First-principles data

According to r²SCAN, In2Al3N5 (R3m) (at 20 GPa) has a frequency of the lowest Γ-point optical mode (negative values denote imaginary frequencies) of 53.22 cm^-1, an average ε∞ of 5.134 and an isotropically averaged refractive index n(λ → ∞) of 2.266.
At the HSE03+SOC level, TiSe2Br2 (C2/m) shows a computed minimum direct band gap of 1.539 eV.
At the mBJ level, Ba2AuP (Fm-3m) shows a hole eff. mass (directional harmonic avg.) of 0.361 m_e.
According to r²SCAN, ZrTi3C4 (Pm-3m) has an electron-phonon resistivity at 300 K of 20.2 uOhm cm.
According to PBEsol, Ca3AlN3 (P4/mmm) (remark: without LO-TO splitting) has a top zone-centre optical mode of 950 cm^-1.
At the rev-vdW-DF2 level, GeP (R-3m) shows a volume per atom of 21.7 Å^3/atom. When GeP (C2/m) is measured, the volume is 20.75 Å³/atom (90 K, diffraction).
According to PBEsol, Ga4In2N4SbP (Cm) has a bulk modulus K of 109 GPa.
At the r²SCAN level, TiTaCN (P31m) shows a mass per unit volume of 9.286 g cm⁻³, a mean NN distance of 2.081 Å, a lattice parameter a of 5.191 Å, a unit-cell edge length c of 5.859 Å and a mean first-shell distance ⟨R⟩ for the Ti site of 2.146 Å.
According to PET-OMat-S (machine-learned potential), h-BN-type MgO has a volume per atom of 11.4 Å^3/atom. Experiment gives MgO (Fm-3m) a volume of 9.33 Å³/atom (298 K, diffraction).
At the rSCAN level, PtAuAgZn (P4mm) shows a volume per atom of 15.9 Å^3/atom.
According to HSE06, Sr2Mn2OTe2F2 (I4/mmm) (-1.5% uniaxial strain parallel to [110]) has a volume per atom of 20.3 Å^3/atom.
At the DD-r2SCANH level, Sr2Ca2SbBiO (I4mm) (+2% uniaxial strain parallel to [001]) shows a computed band gap of 1.79 eV.
At the HSE06 level, MgInF6 (Fm-3m) shows a bulk modulus K of 71 GPa.
According to PBEsol, Mg2CdZnSe4 (P-4m2) (+2% biaxial strain parallel to (110)) has an εs of 9.0.
At the PBEsol level, bixbyite In2O3 (-1.5% biaxial strain parallel to (111)) shows a volume per atom of 12.9 Å^3/atom. Experiment gives unstrained In2O3 (Ia-3) a volume of 12.94 Å³/atom (diffraction).
At the MACE-MPA-0 (machine-learned potential) level, IrRuGe4 (P4/mmm) shows an E_form of -0.16 eV atom⁻¹.
According to HSE03, Au2InSn (R3m) has a volume per atom of 23.3 Å^3/atom.
According to HSE06, Ni6SiSb (P4/mmm) has an E_form of -0.27 eV atom⁻¹.
At the HSE06 level, Ca3SnS4 (P4/mmm) shows a computed band gap of 0.74 eV.
According to PET-OMat-S (machine-learned potential), YAu2Tl (Fm-3m) has a volume per atom of 22.4 Å^3/atom.
According to PET-OMat-S (machine-learned potential), ReNi5 (P-62m) (remark: without LO-TO splitting) has a top zone-centre optical mode of 287 cm^-1.
According to r²SCAN, B4 MgSe (+0.75% uniaxial strain parallel to [1-100]) has an E_strain of 0.221 meV atom⁻¹ and an axial stress under uniaxial loading (tensile positive) of 0.371 GPa.
According to PET-MAD-S 1.6 (machine-learned potential), CsNS3 (R3m) (with the lattice vectors of FrNS3) has a frequency of the lowest Γ-point optical mode (negative values denote imaginary frequencies) of 57.79 cm^-1.
According to TPSS, ScInY2N4 (C2/m) has a hole eff. mass (directional harmonic avg.) of 0.675 m_e.
At the r2SCAN+rVV10+SOC level, InGa2N2Sb (Cm) shows a computed band gap of 0.00 eV.
At the HISS level, LaVO4 (C2/c) (with the lattice vectors of LaNbO4) shows a computed minimum direct band gap of 5.286 eV.
According to LDA, W2RuNi (Pmm2) has an average DOS within approximately ±0.2 eV of the Fermi level of 0.867 states/eV per atom and a mean Fermi speed of 3.702 10⁵ m/s.
According to optB88-vdW, α-Hf has an average DOS within approximately ±0.2 eV of the Fermi level of 0.820 states/eV per atom and a mean Fermi speed of 3.903 10⁵ m/s.
At the HSE06 level, Ga3AlPAs3 (P3m1) ((0001) biaxial strain, ε∥ = +2%, ε⊥ = 0) shows a mean NN distance of 2.454 Å, a shortest Al–neighbor distance in the first coordination shell of 2.475 Å and a longest Al bond length in the first coordination shell of 2.482 Å.
According to HSE06, ordered Ga0.75Al0.25N (R3m) has a computed minimum direct band gap of 3.478 eV. As measured, Ga0.75Al0.25N (alloy, P63mc) has a band gap of 3.95 eV (film, 106 nm, 300 K, spectroscopic ellipsometry).
At the r2SCAN+rVV10 level, Nb2CrZn (P4/mmm) shows a volume per atom of 15.3 Å^3/atom.
At the PET-OMAD-S (machine-learned potential) level, Heusler TiCu2Al (-1% biaxial strain parallel to (110)) (remark: without LO-TO splitting) shows a top zone-centre optical mode of 297 cm^-1.